Simulation summary

Compound & Symmetry & System & Method & Remark & Calculated band gap [eV] & observed \\
\hline
Cu4OCl2 & I4/mmm & - & LDA & - & 0.18 & - \\
anatase HfO2 & I41/amd & - & GW (G0W0 from PBE) & - & 6.35 & HfO2 (monoclinic, P21/c): band gap 5.7 eV \\
TiHfO$_4$ & Cmmm & - & GW (G0W0 from LDA) & - & 3.82 & TiHfO4 (orthorhombic, Pbcn): optical gap 3.42 eV (film, annealed, indirect allowed transition, XPS Hf:Ti 0.38:0.62, optical absorption) \\
BiTeCl & P6$_3$mc & - & PBE0 & - & 2.38 & band gap 0.77 eV (an absorption edge that doping may raise slightly, at 5 K, by infrared transmission, on thin flakes) \\
Fe$_2$CoO$_4$ & F$\bar{4}$3m & - & rSCAN & - & 0.00 & - \\
4H-Ge & P6$_3$/mmc & +3% biaxial strain in the (0001) plane, other dimensions held & B3LYP & - & 0.00 & - \\
GaInSeS & P3m1 & at 2 GPa & PBE+D3(BJ) & - & 0.66 & - \\
RbCsI$_2$ & P$\bar{3}$m1 & on the lattice of CsRbBr2 & GW (G0W0 from PBE) & - & 6.32 & - \\
WTi2VSi4 & Pmm2 & -2.25% biaxial strain in the (001) plane & r2SCAN & - & 0.00 & - \\
Sb$_2$Cl$_3$Br$_3$ & Pm & on the lattice of Ru2Cl3Br3 & HSE03 & - & 0.82 & - \\
monoclinic GaInO$_3$ & - & -1% uniaxial strain along [010] & HSE06@PBE & - & 3.39 & unstrained GaInO3 (β-Ga2O3 type, C2/m): band gap 3.3 eV (approximate) \\
Ti4NbN5 & C2/m & +0.75% biaxial strain in the (100) plane & optB88-vdW & - & 0.00 & - \\
tetragonal BiGeSbTe₄ & I4̄m2 & 0.5 GPa & r2SCAN & - & 0.00 & BiGeSbTe4 (trigonal, R-3m) at ambient pressure: band gap 0.2 eV \\
zabuyelite (Li$_2$CO$_3$) & C2/c & -1.5% biaxial strain in the (100) plane & PBEsol & - & 5.03 & unstrained Li2CO3 (C2/c): optical gap 7.5 eV (roughly, between 7.1 and 7.6 eV by the onset's assumed shape, at 295 K, by reflection electron energy loss spectroscopy) \\
Sn2GeSi & P3m1 & - & LAK & doubtful: so small a gap may close between the k-points & 0.07 & - \\
Pb2HfNbO6 & P4/mmm & +0.75% biaxial strain in the (001) plane & PBEsol & - & 0.00 & - \\
ScSbSeTe$_2$ & - & atomically thin sheet, +1% uniaxial strain along a shortest lattice vector & HSE06 & doubtful: the k-points may have missed a band edge, or a crossing of bands & 1.25 & - \\
MoWO$_6$ & C2/m & - & RPBE & - & 0.44 & - \\
Sb2Se2Te & R-3m & -1% biaxial strain in the (0001) plane & HSE06 & - & 0.42 & - \\
Bi$_2$SeTe$_2$ & - & atomically thin sheet & RPBE & - & 0.93 & - \\
GaIn$_3$Se$_2$S$_2$ & P3m1 & -2% biaxial strain in the (0001) plane & PBEsol+D3(BJ) & - & 0.85 & - \\
NiTiGe & F$\bar{4}$3m & on the lattice of TiNiSn & PBEsol & - & 0.54 & - \\
graphite (C) & P6$_3$/mmc & -1.6% biaxial strain in the (0001) plane & GFN1-xTB (tight binding) & - & 0.00 & unstrained C (graphite, P63/mmc): band gap 0.0 eV (0 K) \\
TiWSi$_4$ & C2/m & - & BLYP & - & 0.00 & - \\
CuScS$_2$ & P3m1 & -0.8% uniaxial strain along [0001] & GW (G0W0 from LDA) & - & 1.83 & unstrained CuScS2 (P3m1): band gap 2.05 eV (powder, diffuse reflection spectroscopy) \\
GaScMgC$_2$ & P$\bar{4}$m2 & - & HSEsol & doubtful: the step to a band edge, which was taken from another method's bands, may not hold here & 1.20 & - \\
Pb$_2$OTe & P$\bar{4}$m2 & - & HSE06 & - & 0.00 & - \\
SnS$_2$ & Fd$\bar{3}$m & - & r2SCANh & - & 1.92 & SnS2 (P-3m1): band gap 2.17 eV \\
TiTa$_5$C$_6$ & C2/m & +2.4% biaxial strain in the (001) plane & PBE & - & 0.00 & - \\
Al$_2$AsSb & P3m1 & - & PBEsol & - & 0.28 & - \\
Pb$_2$SSe & - & atomically thin sheet & r2SCAN & - & 1.85 & - \\
AlYO$_3$ & Imma & at 2 GPa & HSE06@PBE & - & 6.30 & - \\